Computed values

GaCuSSe (space group Cc), at 2 GPa | PET-OMat-S (machine-learned potential) | cell volume per atom: 20.2 Å³/atom
ZnLi<sub>3</sub> (space group I4/mmm) | DFT (PBE) | density of states within about 0.2 eV of the Fermi energy: 0.398 states/eV per atom | average v<sub>F</sub>: 8.176 10⁵ m/s
Ta<sub>2</sub>Hf (space group Fd-3m) | DFT (PBEsol) | cell volume per atom: 19.4 Å³/atom
TaVP2 (space group P4/mmm) | DFT (PBEsol) (remark: not the ground state) | calculated density: 8.177 g/cm3 | mean distance to the closest neighbouring atom: 2.460 angstrom | lattice parameter a: 3.479 angstrom | length of lattice vector c: 4.929 angstrom | mean P-site bond distance (CN = 6): 2.462 angstrom
Fe3Ni5 (space group Pmm2), +0.5% biaxial strain in the (001) plane | MEAM (force field) | cell volume per atom: 11.4 Å³/atom
Ti2Co2GeSi (space group Pmn21) | DFT (PBE) | formation energy from the elements: -0.71 eV/atom
Sn<sub>3</sub>Se<sub>5</sub>S, sheet | DFT (PBE) (remark: doubtful) | E<sub>vac</sub> − E<sub>CBM</sub>: 5.28 eV
La3TaO7 (space group Cmmm), +1% biaxial strain in the (001) plane, other dimensions held | HSE06@PBE | calculated E<sub>g</sub> (direct): 5.492 eV [experimental value: unstrained La3TaO7 (orthorhombic weberite, Cmcm): band gap = 4.6 eV]
CsRbPbCl6 (space group F-43m) | SevenNet-0 (machine-learned potential) (remark: without LO-TO splitting) | top zone-centre optical mode: 262 cm^-1
GaP (space group R-3m), -2.4% biaxial strain in the (10-10) plane | DFT (PBE) (remark: doubtful) | m<sub>e</sub>*: 0.26 m₀ [experimental value: unstrained GaP (F-43m): electron mass = 0.254 m_e]
WC-type VN | SevenNet-l3i5 (machine-learned potential) | cell volume per atom: 8.6 Å³/atom [experimental value: VN (Fm-3m): volume = 8.77 Å³/atom (diffraction)]
4H-SiC (space group P6<sub>3</sub>mc) | r2SCAN+D3(BJ) | relative energy vs. the R3m polymorph: 0.10 meV per atom
GaAlSc<sub>4</sub>N<sub>6</sub> (space group C2/m) | r2SCAN meta-GGA | hole effective mass (harmonic mean over directions): 0.453 m₀
PdCoGe<sub>2</sub> (space group P2<sub>1</sub>) | PET-OMat-S (machine-learned potential) | bulk modulus: 106 GPa
Au<sub>2</sub>P<sub>3</sub> (space group C2/m), +4.5% uniaxial strain along [001] | HSE06 hybrid DFT (remark: doubtful: the gap is so narrow that the bands may be crossed or inverted) | calculated E<sub>g</sub> (direct): 0.577 eV
cubic Si<sub>3</sub>N<sub>4</sub> | PBE+D3(BJ) (remark: doubtful: it includes the strain energy of another functional's geometry) | relative energy vs. the I-43d polymorph: 3.27 meV per atom
In<sub>5</sub>N<sub>2</sub>Sb<sub>3</sub> (space group R3m) | DFT (PBE) | formation energy from the elements: 0.28 eV/atom
HgLi<sub>3</sub> (space group Fm-3m) | revPBE | C44: 28.38 GPa | ν<sub>H</sub>: 0.337
Ru<sub>2</sub>W (space group Fd-3m) | r2SCAN meta-GGA | density of states within about 0.2 eV of the Fermi energy: 1.226 states/eV per atom
ordered Ba<sub>0.5</sub>Ca<sub>0.5</sub>NbO<sub>3</sub> (space group P4/mmm) | r2SCAN meta-GGA | calculated density: 5.747 g/cm3 | mean distance to the closest neighbouring atom: 2.175 angstrom | lattice parameter a: 4.049 angstrom | length of lattice vector c: 8.091 angstrom | mean Nb-site bond distance (CN = 6): 2.024 angstrom
PtZrS<sub>2</sub>Se<sub>2</sub>, sheet, +3% uniaxial strain in its plane, at right angles to a shortest lattice vector, other dimensions held | TPSS | calculated E<sub>g</sub> (direct): 0.945 eV
ordered ZnSn<sub>0.5</sub>Si<sub>0.5</sub>O<sub>3</sub> (space group R3), -2.4% biaxial strain in the (0001) plane | PW91 (remark: doubtful) | hole effective mass (harmonic mean over directions): 1.815 m₀
ordered SnS<sub>0.25</sub>Se<sub>1.5</sub>Te<sub>0.25</sub> (space group Pm), on the lattice of Mo4SSe6Te | DFT-LDA | density of states within about 0.4 eV of the Fermi energy: 0.456 states/eV per atom
ordered Sn<sub>0.25</sub>Si<sub>0.75</sub>C (space group P-43m), -1% biaxial strain in the (111) plane | DFT (PBE) | hole effective mass (harmonic mean over directions): 0.609 m₀ | E<sub>strain</sub>: 3.709 meV per atom | avg. in-plane stress (+ = tension): -4.972 GPa